First-principles data

La4O4SSe in P2/m by HSE06 -> theoretical band-gap energy 3.77 eV
wurtzite InN in P63mc by HSE06 -> theoretical band-gap energy 0.59 eV [expt.: band gap = 0.7 eV (photoluminescence)]
RuCuAg in I4mm, biaxially strained by +1% in the (110) plane by r2SCAN -> theoretical band-gap energy 0.00 eV
Mg2CdCaSe4 in Cm by r2SCAN -> theoretical band-gap energy 2.48 eV